| Crystal | Symmetry | System | Theory | Remark | Result | measured |
|---|---|---|---|---|---|---|
| trigonal BeZnTe2 | P3m1, No. 156 | -2.25% biaxial strain in the (0001) plane, other dimensions held | r²SCAN | - | mean distance to the nearest neighbour 2.476 Å; shortest distance from Te to its first shell of neighbours 2.436 Å; longest distance from Te to its first shell of neighbours 2.606 Å | - |
| orthorhombic HfNb2WN4 | Pmm2, No. 25 | - | HSE06 | - | calculated band gap 0.00 eV | - |
| monoclinic B2SiGe3P2 | C2, No. 5 | - | RPA@r²SCAN | - | energy of mixing from BSi2P and BGe2P in the I-42d structure 0.834 meV/atom | - |
| rhombohedral CdGaSbTe | R3m, No. 160 | - | PET-MAD-S 1.6 (machine-learned potential) | - | volume 32.0 Å³/atom | - |
| tetragonal Rb2SrIn | P4/mmm, No. 123 | - | PET-OMat-S (machine-learned potential) | without LO-TO splitting | top optical phonon 78 cm-1 | - |
| tetragonal Ag2PbSiTe4 | I-42m, No. 121 | on the lattice of Ag2CdSiTe4 | HSE06 | - | calculated smallest direct gap 1.394 eV | - |
| WMoGe4 | C2/m | - | GAM | - | energy of formation -0.26 eV/atom | - |
| trigonal KTlS | P3m1, No. 156 | on the lattice of RbTlS | PBEsol+D3(BJ) | - | calculated band gap 1.57 eV | - |
| epsilon-InSe | - | +1.6% uniaxial strain along [0001] | r²SCAN+D3(BJ) | - | energy relative to the unstrained cell 0.600 meV/atom; uniaxial stress, positive in tension 0.382 GPa | - |
| beta-YAl3 | - | - | r²SCAN | - | density of states within about 0.4 eV of the Fermi level 0.319 states/eV per atom; energy relative to the P63/mmc structure 8.88 meV/atom | - |
| trigonal In2Al2SeTe3 | P3m1, No. 156 | - | rVV10 | - | volume 32.8 Å³/atom | - |
| MgTe | P42/mnm | at 1 GPa | LDA | without LO-TO splitting | top optical phonon 285 cm-1 | - |
| tetragonal CsNaPdH2 | I4mm, No. 107 | - | HSE12s | - | calculated smallest direct gap 1.601 eV | - |
| rhombohedral PbHfO3 | R3m, No. 160 | -0.75% biaxial strain in the (0001) plane | N12-SX | - | calculated smallest direct gap 4.334 eV | unstrained PbHfO3 (perovskite, Pbam): band gap = 3.4 eV (optical measurement) |
| B2 RhAl | Pm-3m | +1% biaxial strain in the (111) plane | r²SCAN | - | volume 13.4 Å³/atom | - |
| cubic Ir3Rh | Pm-3m, No. 221 | - | GGA-PBEsol | without LO-TO splitting | top optical phonon 215 cm-1 | - |